Calculations on B2NP (P3m1) (+2% biaxial strain in the (11-20) plane, other dimensions held) with GFN1-xTB (tight binding) yield a calculated minimum vertical band gap of 0.738 eV. Calculations on Cs2Tl2Br3Cl3 (Fmm2) (under uniaxial strain of +1.6% in the [010] direction, other dimensions fixed) with r²SCAN0 yield a calculated E_g of 2.26 eV. With PBE, we obtain for ZrTaSiGe (Pmmm) (pressurized to 12 GPa) an electronic DOS in a window of about ±0.2 eV centered on the Fermi energy of 0.439 states/eV per atom. With LDA (VWN), we obtain for an ultrathin sheet of Fe2PCl (+1% uniaxial strain along the shortest lattice vector) (remark: doubtful: the cells may differ in a second way, such as a distortion that only some of them made, so their differences needn't come from the stated change) an electronic DOS in a window of about ±0.2 eV centered on the Fermi energy of 0.736 states/eV per atom, a spin polarization near the Fermi level of -12.05 % and a highest spin moment of any atom of 2.045 Bohr magnetons. Calculations on La2TiNiO6 (Fm-3m) with LDA yield a highest spin moment of any atom of 1.513 Bohr magnetons. When La2TiNiO6 (P21/c) is measured, the ordered moment is 2.05 μB (for Ni, 1.5 K, neutron powder diffraction). With MACE-MPA-0 (machine-learned potential), we obtain for CdSiCTe (P3m1) a lowest zone-centre optic mode frequency (negative when imaginary) of 50.14 cm-1. With PBEsol, we obtain for Zr2GeSiO8 (I-4) a calculated minimum vertical band gap of 4.045 eV. With PBEsol, we obtain for MnHfO3 (R3c) (remark: not the ground state) a highest spin moment of any atom of 4.407 Bohr magnetons. With RPBE, we obtain for CsCl-type rubidium chloride (+2.4% strain applied along the [110] axis) a calculated minimum vertical band gap of 4.860 eV. When unstrained RbCl (NaCl type, Fm-3m) is measured, the band gap is 8.2 eV. With SevenNet-0 (machine-learned potential), we obtain for TiMo2Si2C5 (R3m) a lowest zone-centre optic mode frequency (negative when imaginary) of 42.46 cm-1. With PBEsol, we obtain for ScHf2TaO8 (I-4) (remark: without LO-TO splitting) a highest Γ-point phonon frequency of 792 cm-1. With PBEsol, we obtain for InAlN2 (Cm) (-0.8% biaxial strain in the (001) plane) a lattice parameter along the a axis of 12.08 angstrom, a length of lattice vector b of 3.277 angstrom, a unit-cell edge length c of 7.967 angstrom, a crystal density of 5.547 g/cm3, an average nearest-neighbor distance of 1.952 angstrom and a d_min(Al–first shell) of 1.851 angstrom. Calculations on TiSn3O8 (Immm) (-4.5% uniaxial strain along [100]) with r2SCAN yield a volume per atom of 11.5 Å³/atom. Calculations on Hf2PbSiO8 (I-4m2) with HSE06@PBE yield a calculated minimum vertical band gap of 3.950 eV. With PBE, we obtain for zinc-blende GaP (F-43m) (remark: without LO-TO splitting) a highest Γ-point phonon frequency of 345 cm-1. Experiment gives it a highest zone-centre phonon of 367 cm⁻¹ (zinc blende, Raman spectroscopy). With HSE06, we obtain for ZnMnTe2 (Cm) a highest spin moment of any atom of 4.395 Bohr magnetons. With PBEsol, we obtain for kesterite CZTSe (I-4) (-0.75% isotropic strain within the (001) plane) a lattice strain perpendicular to the (001) planes of 0.966 %. Calculations on CSi3 (P3m1) (-2.4% strain applied along the [0001] axis) with PET-OMAD-S (machine-learned potential) yield an E_strain of 7.154 meV per atom and a uniaxial stress (tension positive) of -6.553 GPa. With SevenNet-0 (machine-learned potential), we obtain for magnetite (Fe3O4) (Fd-3m) (+1.6% biaxial strain in the (001) plane) a volume per atom of 11.4 Å³/atom. Measurements on unstrained Fe3O4 (Fd-3m) find a volume of 10.57 Å³/atom (diffraction). Calculations on ordered Cd0.25Zn0.75Te (Cm) with RPBE yield a harmonic mean of the directional hole effective masses of 0.180 m₀. Calculations on yttrium orthoaluminate (R32) (+2% isotropic strain within the (0001) plane) with PBEsol yield a volume per atom of 11.5 Å³/atom. When unstrained YAlO3 (P63/mmc) is measured, the volume is 12.34 Å³/atom (diffraction). With rSCAN, we obtain for Hf3W2N5 (R-3m) (remark: doubtful: it includes the strain energy of another functional's geometry) a formation enthalpy of -1.17 eV atom⁻¹. Calculations on MoPtNiAl3 (Amm2) (-2.4% uniaxial strain along [100]) with r2SCAN yield a longest Mo bond length in the first coordination shell of 2.972 angstrom and an average lateral strain of 1.000 %. With PBEsol, we obtain for bismuth scandate (Pm-3m) (remark: doubtful: it includes the strain energy of another functional's geometry) a formation enthalpy of -2.11 eV atom⁻¹. Calculations on BaCaTi2O6 (P4/mmm) (+0.5% uniaxial strain along [110]) with rigid-ion Morse (force field) yield a volume per atom of 12.1 Å³/atom. With PBEsol, we obtain for an ultrathin sheet of ordered Mg0.5Cd0.5Cl2 an ionisation energy of 7.89 eV. With SevenNet-l3i5 (machine-learned potential), we obtain for zinc aluminate spinel a speed of sound (longitudinal, polycrystalline) of 8.464 km/s, an isotropic aggregate V_S of 4.636 km/s and a Debye characteristic temperature from elastic data of 720.0 K. With PBEsol, we obtain for ZnCo2Ge (Fm-3m) a formation enthalpy of -0.20 eV atom⁻¹. Calculations on MgSc2C2 (P-6m2) (+1% (0001) biaxial strain, out-of-plane dimension fixed) with MACE-MPA-0 (machine-learned potential) yield a lowest zone-centre optic mode frequency (negative when imaginary) of -86.44 cm-1. With PBEsol, we obtain for NbV2MoS6 (R3) a formation enthalpy of -0.96 eV atom⁻¹. With PBEsol+D3(BJ), we obtain for ordered MgS0.5Se0.5 (R-3m) (+2.4% (11-20) biaxial strain, out-of-plane dimension fixed) (remark: doubtful) an effective mass of electrons of 0.31 m₀. With LDA, we obtain for ordered Sc0.5Ga0.5N (P4/mmm) a shear modulus (VRH average) of 147.3 GPa, a VRH Young's modulus of 361.8 GPa, an elastic stiffness coefficient c11 of 450.9 GPa, an elastic stiffness coefficient c12 of 77.77 GPa, an elastic stiffness coefficient c13 of 143.4 GPa and an elastic stiffness coefficient c33 of 364.3 GPa.